First-principles data

1. Cu2Zn0.75Fe0.25SiS4 in Pmn21, no. 31, randomly substituted solid solution: r²SCAN average volume per atom 17.9 Å3/atom
2. V0.75Mo0.25 in Im-3m, random alloy: r²SCAN average volume per atom 13.8 Å3/atom
3. In2Te5(I) in Cc: r2SCAN+rVV10 average volume per atom 35.1 Å3/atom [observed: In2Te5 (C2/c): volume 35.19 Å³/atom (diffraction)]
4. Bi2Al4O9 in Pbam: r²SCAN average volume per atom 11.9 Å3/atom [observed: volume 11.91 Å³/atom (diffraction)]
5. La3Ir0.375Nb0.625O7 in Cmcm, random alloy: r²SCAN average volume per atom 14.9 Å3/atom
6. orthorhombic Mg1 Ni2 O5 in Cmcm, no. 63: r2SCAN+U average volume per atom 13.2 Å3/atom
7. WxV1−xS2 (x = 0.95) in R3m, no. 160, randomly substituted solid solution: r2SCAN+rVV10 average volume per atom 18.0 Å3/atom
8. monoclinic Cl2 Mn4 O7 Si1 Te1 in P21/m, no. 11: r2SCAN+U+rVV10 average volume per atom 14.6 Å3/atom [observed: volume 14.83 Å³/atom (293 K, diffraction)]
9. orthorhombic Ba1 Mn1 S2 in Cmcm, no. 63: r2SCAN+rVV10 average volume per atom 24.9 Å3/atom
10. TaxNi1−xB (x = 0.5) in Cmcm, no. 63, randomly substituted solid solution: r²SCAN average volume per atom 9.9 Å3/atom
11. Zr2Co0.5Ir0.5 in I4/mcm, no. 140, randomly substituted solid solution: r²SCAN average volume per atom 19.5 Å3/atom
12. monoclinic C1 O1 Y4 in P2/m, no. 10: r2SCAN+rVV10 average volume per atom 21.4 Å3/atom
13. hexagonal C2 Cr1 Sc1 in P63/mmc, no. 194: r²SCAN average volume per atom 10.4 Å3/atom
14. monoclinic Al1 In1 S2 in C2/m, no. 12: r2SCAN+rVV10 average volume per atom 24.9 Å3/atom
15. VxIr1−xO2 (x = 0.75) in Pmma, no. 51, randomly substituted solid solution: r2SCAN+U (remark: The cell didn't keep the structure that is given, since the atoms of one kind of site moved 0.10 Å together, so its values are those of a distorted form) average volume per atom 10.1 Å3/atom
16. quadruple perovskite SrCu3Fe4O12: r2SCAN+U average volume per atom 10.1 Å3/atom
17. Cd0.636Pb0.364Te in F-43m, random alloy: r2SCAN+rVV10 (remark: The cell didn't keep the structure that is given, since the atoms of one kind of site moved 0.83 Å together, its atoms lie 0.57 Å (rms) from their sites and it was strained by 42%, so its values are those of a distorted form; The semilocal gap was 0.15 eV narrower at other k-points than at the end members' valleys, so the gap is too wide by about that) average volume per atom 29.8 Å3/atom
18. triclinic Bi1 O4 Zr1 in P-1, no. 2: r²SCAN average volume per atom 13.3 Å3/atom
19. Cu3Sb0.25As0.75S4 in I-42m, no. 121, randomly substituted solid solution: r²SCAN average volume per atom 18.4 Å3/atom
20. TiInO3 in P-1, random alloy: r2SCAN+U average volume per atom 11.8 Å3/atom
21. Al3CoC3 in R-3m, no. 166, randomly substituted solid solution: r²SCAN average volume per atom 11.1 Å3/atom
22. BaxRu1−xO (x = 0.938) in Fm-3m, no. 225, randomly substituted solid solution: r²SCAN average volume per atom 20.8 Å3/atom
23. YN0.233S0.767 in Fm-3m, random alloy: r²SCAN average volume per atom 19.7 Å3/atom
24. trigonal Cu3 O4 P1 in P-3m1, no. 164: r²SCAN average volume per atom 11.4 Å3/atom
25. MgZn3Se4 in I-42m: r²SCAN average volume per atom 23.6 Å3/atom
26. cubic Al1 As4 In3 in P-43m, no. 215: r2SCAN+rVV10 average volume per atom 26.6 Å3/atom
27. Fe(Sn1−xZrx)2 (x = 0.75) in I4/mcm, no. 140, randomly substituted solid solution: r²SCAN (remark: The cell didn't keep the structure that is given, since it was strained by 8%, so its values are those of a distorted form) average volume per atom 18.9 Å3/atom
28. Ba2LaRu0.5Bi0.5O6 in P-1, no. 2, randomly substituted solid solution: r²SCAN average volume per atom 16.3 Å3/atom
29. stannite Cu2ZnGeS4 in I-42m, no. 121: r²SCAN average volume per atom 18.5 Å3/atom
30. orthorhombic Mg2 S1 Se2 Zn1 in Cmc21, no. 36: r²SCAN average volume per atom 23.9 Å3/atom
31. HfxZr1−xS2 (x = 0.743) in P-3m1, no. 164, randomly substituted solid solution: r2SCAN+rVV10 average volume per atom 22.5 Å3/atom
32. PbTe in Cmcm: r2SCAN+rVV10 average volume per atom 33.8 Å3/atom [observed: PbTe (Fm-3m): volume 29.18 Å³/atom (diffraction)]